First-principles data

Q: What does r²SCAN give for La$_{3}$As$_{2}$Se (space group Immm)?
A: The volume is 29.3 Å³/atom.

Task: estimate the HSE06 result for GaN (space group R-3).
Answer: volume 13.0 Å³/atom
In experiments on GaN (P63mc), the volume is 11.52 Å³/atom (diffraction).

Q: What does r²SCAN give for In$_{2}$Y$_{4}$Se$_{7}$ (space group P2$_{1}$/m)?
A: The volume is 28.9 Å³/atom.

Q: What does r²SCAN give for PbCdTeO6 (space group P321)?
A: The volume is 13.0 Å³/atom.

Q: What does r²SCAN give for HfAgRbSeS$_{2}$ (space group P2$_{1}$/m)?
A: The volume is 25.3 Å³/atom.

Q: What does r²SCAN give for Zr2OsPd2Tl2 (space group I4/mmm)?
A: The volume is 20.0 Å³/atom.

Q: What does HSE06 give for bixbyite In2O3 (space group Ia-3)?
A: The volume is 13.0 Å³/atom.
Measurements on it find a volume of 12.94 Å³/atom (diffraction).

Q: What does r2SCAN+U give for VSiO$_{4}$ (space group Cmcm)?
A: The volume is 10.7 Å³/atom.

Task: estimate the rev-vdW-DF2 result for Ge$_{2}$As$_{2}$Te$_{5}$ (space group P6$_{3}$mc).
Answer: volume 28.2 Å³/atom

Task: estimate the HSE06 result for YLi$_{3}$N$_{2}$ (space group Ia$\bar{3}$).
Answer: volume 11.8 Å³/atom

Q: What does r2SCAN+rVV10 give for Ba$_{2}$BS$_{6}$ (space group P2$_{1}$/c)?
A: The volume is 25.1 Å³/atom.
In the lab, it shows a volume of 25.32 Å³/atom (296 K, diffraction).

Q: What does HSE06 give for W$_{2}$Rb$_{3}$O$_{8}$ (space group C2/m)?
A: The volume is 19.8 Å³/atom.

Q: What does HSE06 give for ZrNa$_{2}$Se$_{3}$ (space group C2/m)?
A: The volume is 24.1 Å³/atom.
When it is measured, the volume is 23.81 Å³/atom (diffraction).

Task: estimate the r2SCANh result for Ag$_{24}$CAs$_{7}$HS$_{31}$ (space group Cm).
Answer: volume 22.4 Å³/atom

Task: estimate the r²SCAN result for Au$_{2}$Co$_{7}$Y$_{3}$ (space group Pmma).
Answer: volume 16.4 Å³/atom

Task: estimate the r²SCAN result for WTi$_{4}$Ge$_{5}$Sb$_{5}$ (space group Fmmm).
Answer: volume 19.5 Å³/atom

Q: What does r2SCAN+rVV10 give for Cd$_{2}$TlLiSe$_{4}$ (space group I$\bar{4}$2m)?
A: The volume is 27.6 Å³/atom.

Task: estimate the r²SCAN result for PdBi$_{4}$O$_{6}$ (space group Fd$\bar{3}$m).
Answer: volume 17.6 Å³/atom

Q: What does HSE06 give for La$_{2}$PN (space group R$\bar{3}$m)?
A: The volume is 22.7 Å³/atom.

Q: What does r2SCAN+rVV10 give for NbTaO$_{5}$ (space group Cc)?
A: The volume is 11.8 Å³/atom.

Task: estimate the PBEsol result for Na$_{6}$O$_{9}$S$_{2}$ (space group Fm$\bar{3}$m).
Answer: volume 13.3 Å³/atom

Q: What does r²SCAN give for Na3TaS4 (space group P-421c)?
A: The volume is 23.1 Å³/atom.

Task: estimate the r²SCAN result for TaGaBa$_{2}$O$_{6}$ (space group Fm$\bar{3}$m).
Answer: volume 13.1 Å³/atom

Task: estimate the r²SCAN result for Ti3Tc2Cd (space group P4/mmm).
Answer: volume 16.1 Å³/atom